Simulation summary

rev-vdW-DF2 run on copper(I) iodide (P63mc, No. 186) (remark: not checked against measurements) finished: E_form (from solid Cu and I₂ gas) = -0.3 eV per atom
RPBE//rev-vdW-DF2 run on Mo8O23 (P2/c) (remark: not checked against measurements) finished: E_form = -1.8 eV per atom; vs expt.: formation enthalpy = -5823.8 kJ/mol (298 K)
optB88-vdW//rev-vdW-DF2 run on Zr7P4 (C2/m, No. 12) (remark: not checked against measurements) finished: E_form (from solid Zr and black phosphorus) = -1.2 eV per atom
rev-vdW-DF2 run on Sc2Al (P63/mmc, No. 194) finished: E_form = -0.4 eV per atom
r2SCAN+rVV10//rev-vdW-DF2 run on β-Nb2N (P-31m) (remark: not checked against measurements) finished: E_form = -1.1 eV per atom; vs expt.: formation enthalpy = -255.6 kJ/mol (298.15 K, combustion bomb calorimetry)
RPBE on rescaled r2SCAN geometries run on dimolybdenum carbide (Pbcn, No. 60) finished: E_form = -0.2 eV per atom; vs expt.: formation enthalpy = -52.3 kJ/mol (orthorhombic, 298 K)
optB88-vdW//rev-vdW-DF2 run on cobalt monoboride (Pnma, No. 62) (remark: not checked against measurements) finished: E_form = -0.3 eV per atom
r2SCAN+rVV10//rev-vdW-DF2 run on Cu3Al (Pmmn) finished: E_form = -0.2 eV per atom; vs expt.: Cu3Al (phase not stated): formation enthalpy = -16.8 kcal/mol, or -0.182 eV/atom (298 K)
RPBE on rescaled r2SCAN geometries run on niobium carbide (Fm-3m, No. 225) finished: E_form = -0.6 eV per atom; vs expt.: formation enthalpy = -140.6 kJ/mol (fcc, 298 K)
optB88-vdW//rev-vdW-DF2 in VASP run on fluorite-type cobalt disilicide (Fm-3m, No. 225) finished: E_form = -0.4 eV per atom; vs expt.: formation enthalpy = -98.7 kJ/mol, or -0.341 eV/atom (powder, 298 K, Knudsen effusion mass spectrometry)
r2SCAN+rVV10//rev-vdW-DF2 run on D022 VAl3 (I4/mmm) finished: E_form = -0.3 eV per atom; vs expt.: formation enthalpy = -111 kJ/mol (at 298 K, by calorimetry)
r2SCAN+rVV10//rev-vdW-DF2 run on Sc7Cl12 (R-3, No. 148) (remark: not checked against measurements; has imaginary modes; open d shells are described poorly without a U; counts from a magnetic state of an element, which rev-vdW-DF2 finds nonmagnetic) finished: E_form = -2.2 eV per atom
r²SCAN run on zirconium diboride (P6/mmm, No. 191) finished: E_form = -1.1 eV per atom; vs expt.: formation enthalpy = -78 kcal/mol (C32, 298 K)
rev-vdW-DF2 run on cobalt mononitride (F-43m, No. 216) (remark: not checked against measurements; has imaginary modes) finished: E_form = 0.0 eV per atom
RPBE//rev-vdW-DF2 run on PdP3 (Im-3) (remark: not checked against measurements; counts from a falsely ferromagnetic state of an element) finished: E_form (from solid Pd and black phosphorus) = -0.3 eV per atom
optB88-vdW//rev-vdW-DF2 run on WCl5 (C2/m) (remark: not checked against measurements; open d shells are described poorly without a U) finished: E_form = -1.1 eV per atom; vs expt.: formation enthalpy = -514.2 kJ/mol (monoclinic, 298 K)